Simulation summary

At the GGA-PBEsol level, rhombohedral GeSi2C2 (R3m, No. 160) (under biaxial strain of +0.8% in the (0001) plane) shows a DOS within ~0.2 eV of EF of 0.126 states/eV per atom, an energy difference ΔE with respect to the unstrained lattice of 1.567 meV per atom and a mean biaxial stress (tension positive) of 2.315 GPa.
According to LDA, h-BN ((0001)-plane biaxial strain: -2.25%, cell clamped out of plane) has a calculated smallest valence-to-conduction band gap at the same k-point of 3.629 eV. Measurements on BN (hexagonal (h-BN), P63/mmc) find a smallest direct gap of 6.45 eV (film, doped, 300 K, photocurrent excitation spectroscopy).